r2SCAN gives CaNiIn4 [Cmcm] a volume of 22.4 Å³/atom. Experimentally, it has a volume of 22.13 Å³/atom (diffraction).
r²SCAN+U gives Al2Si2O7 [No. 15] an energy of formation of -3.24 eV/atom. In experiments on Al2Si2O7 (metakaolinite), the formation enthalpy is -792.7 kcal/mol (298 K).
r2SCAN gives Ba2SrTeO6(01-12) surface [No. 148] a surface energy of 1.03 J/m2.
r²SCANh predicts that MgSiAsP [No. 24] has an energy of formation of -0.48 eV/atom.
HSE06 predicts that Cu3NbTe3S [No. 160] has a calculated band gap of 1.49 eV.
r²SCAN+U predicts that SrMgNi(PO4)2 [No. 2] has a net moment of 0.00 μB/atom.
PBEsol predicts that SrAs2O6 [No. 162] has a shear modulus of 62 GPa and a Young's modulus of 158 GPa.
r2SCAN gives Pb3Zn2O8 [No. 12] a density of 8.34 g/cm³, an energy above competing phases of 62 meV/atom and a cohesive energy of 3.73 eV/atom.
r²SCAN+U+rVV10 predicts that Ca4Fe9O17 [P1] has a density of 4.44 g/cm³, an energy above competing phases of 26 meV/atom and a states at Fermi level of 0.12 per eV per atom.
AMSET without the carriers' screening of phonons (r²SCAN's bands fitted to HSE06's, with spin-orbit coupling) predicts that CuGaTeS [I212121] (temperature: 600, bands: hse06, carriers: holes, doping: 19) has a Seebeck coefficient with 10¹⁹ holes per cm³ at 600 K by AMSET of 340 μV/K, a peak power factor with holes at 600 K by AMSET of 21.8 μW/(cm K²), a peak power factor with holes at 600 K by AMSET along the best axis of 27.8 μW/(cm K²), a ratio of the best axis's peak power factor with holes at 600 K by AMSET to the worst axis's at that doping of 2.7 and a peak figure of merit with holes at 600 K for an assumed lattice of 0.61.
r2SCAN gives PtGeTe(100) surface [No. 198] a work function of 4.81 eV.
r2SCAN gives Ti6SiN4 [No. 63] a phonon-limited resistivity at 300 K of 62.0 μΩ cm.
Boltzmann equation in r²SCAN, with P's mass set to 74.9 gives NaGe3P3 [Pmc21] (temperature: 300, mass of: P, mass: 74.9) a mean lattice thermal conductivity at 300 K by the Boltzmann equation in r2SCAN, with one element's mass changed of 3.90 W/(m K), a lattice thermal conductivity in its best direction at 300 K by the Boltzmann equation in r2SCAN, with one element's mass changed of 9.18 W/(m K), a lattice thermal conductivity in its worst direction at 300 K by the Boltzmann equation in r2SCAN, with one element's mass changed of 0.70 W/(m K), a ratio of the best direction's lattice thermal conductivity to the worst's at 300 K by the Boltzmann equation in r2SCAN, with one element's mass changed of 13.04, a mean lattice thermal conductivity with one isotope of each element at 300 K by the Boltzmann equation in r2SCAN, with one element's mass changed of 4.00 W/(m K) and a mean width of the phonons, as a share of their frequency, at 300 K by the Boltzmann equation in r2SCAN, with one element's mass changed of 1.24 %.
r²SCAN+rVV10 gives La3SbTe3 [No. 11] a bulk modulus of 31 GPa.
r2SCAN gives Ca2AgIn [Fm-3m] a net moment of 0.00 μB/atom.
r2SCAN predicts that MnAu2 [I4/mmm] has an energy of formation of -0.30 eV/atom.